Simulation summary

| Compound | Symmetry | Theory | Remark | Result | expt. |
|---|---|---|---|---|---|
| Al$_{2}$HgSe$_{4}$ | P$\bar{4}$2m | mBEEF | - | V/N 26.4 A^3/atom | Al2HgSe4 (I-4): volume = 24.99 Å³/atom (diffraction) |
| Ga$_{3}$Cu$_{2}$InO$_{6}$ | C2/m | r2SCAN meta-GGA | doubtful: the cell and its end members may not have kept one structure | alloy formation enthalpy from the R$\bar{3}$m parent compounds CuGaO$_{2}$ and InGaO$_{2}$ 96.04 meV per atom | - |